Formula	Space group	System	Theory	Remark	Result	experimental value
AgCuAl$_{3}$	P3m1, #156	-	PET-MAD-S 1.6 (machine-learned potential)	-	shear modulus (VRH average) 34.50 GPa; VRH Young's modulus 92.60 GPa; C$_{11}$ 168.0 GPa; C$_{12}$ 77.06 GPa; C$_{13}$ 60.14 GPa; C$_{33}$ 152.1 GPa	-
GeSiO$_{4}$	P$\bar{4}$2$_{1}$m, #113	(001) face, d$_{slab}$ = 16.7 Å	PBEsol	-	CBM depth below vacuum 5.44 eV	-
GdErV$_{2}$O$_{8}$	I$\bar{4}$m2, #119	-	PET-OMat-S (machine-learned potential)	-	compression modulus 125 GPa	-
BaTiO3	Pm	neutral Ba interstitial, 30-atom cell	LDA	-	calculated widest band gap in the vicinity of the Fermi level 1.997 eV; calculated electronic gap between occupied and empty levels 0.000 eV	undoped BaTiO3 (tetragonal perovskite): band gap = 3.2 eV (approximate value)
Mg$_{3}$ZnO$_{4}$	P3m1, #156	In-on-Zn substitution, 1 out of 4	r2SCAN	doubtful	total magnetization of the cell 0.124 μ_B; maximum site-projected spin moment 0.020 μ_B	-
L10 PdNi	-	(110) face, d$_{slab}$ = 5.6 Å	r2SCAN	-	workfunction 4.84 eV	-
ScGaO3	R32	-	MACE-MPA-0 (machine-learned potential)	-	E$_{form}$ -2.79 eV/atom	-
NbCrN	P4/nmm, #129	-	PBE	-	lattice constant a 3.023 Å; lattice constant c 7.375 Å	a = 3.029, c = 7.36 Å (powder X-ray diffraction)
Cd2Hg2ZnS5	Imm2	(100) surface, 8.1 Å film	revPBE+D3	-	calculated E$_{g}$ (direct) 1.434 eV	-
Li2AgCd	F-43m	(100) surface, 6.9 Å film	PBEsol	-	workfunction 3.67 eV	-
Cd$_{2}$HgSeTe$_{2}$	P3m1, #156	-	HSE06+D3(BJ)	-	calculated widest band gap in the vicinity of the Fermi level 0.557 eV; calculated electronic gap between occupied and empty levels 0.557 eV	-
GeBi$_{2}$Te$_{4}$	R3m, #160	freestanding sheet, 1-layer	vdW-DF-C09	doubtful: it includes the strain energy of another functional's geometry	E$_{form}$ -0.13 eV/atom	-
NaI	Fm$\bar{3}$m, #225	(110) face, d$_{slab}$ = 11.3 Å	PBEsol	-	CBM depth below vacuum 2.38 eV	NaI (Fm-3m): electron affinity = 1.5 eV
InTe	C2/m	(100) surface, 11.5 Å film	PET-OMAD-S (machine-learned potential)	-	surface energy per unit area 0.42 J/m2	-
YLuScAlO$_{6}$	R3, #146	-	PBEsol	-	m$_{h}$* (harmonic average over directions) 1.859 m0; shear modulus (VRH average) 79.08 GPa; VRH Young's modulus 205.5 GPa; C$_{11}$ 318.3 GPa; C$_{12}$ 152.9 GPa; C$_{13}$ 110.7 GPa	-
In$_{2}$NAs	R3m, #160	(11$\bar{2}$0) face, d$_{slab}$ = 7.7 Å	r2SCAN	-	CBM depth below vacuum 4.53 eV	-
ScBi$_{2}$FeO$_{6}$	R3, #146	-	r2SCAN	-	maximum site-projected spin moment 4.091 μ_B	-
Nb$_{2}$W$_{2}$Mo	C2/m, #12	(100) face, d$_{slab}$ = 6.6 Å	PET-MAD-S 1.6 (machine-learned potential)	-	surface energy per unit area 3.53 J/m2	-
SnGeS2Se2	P2/m	sheet, 2 layers	r²SCAN+D3(BJ)	-	calculated energy band gap 0.45 eV	-
CsBr	I4/mmm, #139	Te-on-Br substitution, (001)-oriented, in-plane biaxial strain of -1.5%, 1 of 16 sites doped	PW91	doubtful: it includes the strain energy of another functional's geometry	substitution energy 3.21 eV	-
CuPt-type Ga$_{2}$AsSb	-	(11$\bar{2}$0) face, d$_{slab}$ = 8.3 Å	MACE-MPA-0 (machine-learned potential)	-	surface energy per unit area 0.44 J/m2	-
CeCuZnP$_{2}$	P3m1, #156	-	PBE	-	lattice constant a 4.017 Å; lattice constant c 6.679 Å	-
Hf$_{2}$SeS$_{3}$	-	freestanding sheet	HSE06	-	calculated energy band gap 1.71 eV	-
Re$_{2}$CrMoO$_{12}$	I4/mmm, #139	-	PBE+U	doubtful: it includes the strain energy of another functional's geometry	energy relative to the composition-weighted average of ReMoO$_{6}$ and ReCrO$_{6}$ in their P4/mmm forms -12.21 meV/atom	-
B-phase VO$_{2}$	-	(100) face, d$_{slab}$ = 11.5 Å	PBE	-	⟨d$_{NN}$⟩ 1.801 Å; slab thickness between the outermost nuclei 9.893 Å; minimum interatomic distance 1.660 Å	-
InAlO3	R32	neutral In-on-Al antisite, 40-atom cell, from the pure elements	PBEsol	-	energy of formation 3.82 eV	-
Pd$_{6}$NiPtGe$_{4}$Si$_{4}$	Cm, #8	-	PBEsol	-	Ni–neighbour distance averaged over the 6 closest atoms 2.438 Å; Pt–neighbour distance averaged over the 6 closest atoms 2.515 Å	-
Pt3Se2S4	-	sheet	r2SCAN	-	electron effective mass m* 0.37 m0	-
WMoO$_{6}$	Pmn2$_{1}$, #31	freestanding sheet, thickness of 2 layers	HSE06@PBE	-	CBM depth below vacuum 6.53 eV	-
MnFeO$_{2}$	I4$_{1}$/amd, #141	-	PBE	-	V/N 10.5 Å3/atom	-
Si$_{2}$CGe	P3m1, #156	neutral Cu at an interstitial site, 32 atoms per supercell, pure elements as reference	PBEsol	-	energy of formation 1.67 eV	-
AuCu3-type ScIn$_{3}$	-	(111) face, d$_{slab}$ = 7.7 Å	PBEsol	-	N(E) within ~0.2 eV of E$_{F}$ 0.674 states/eV per atom	-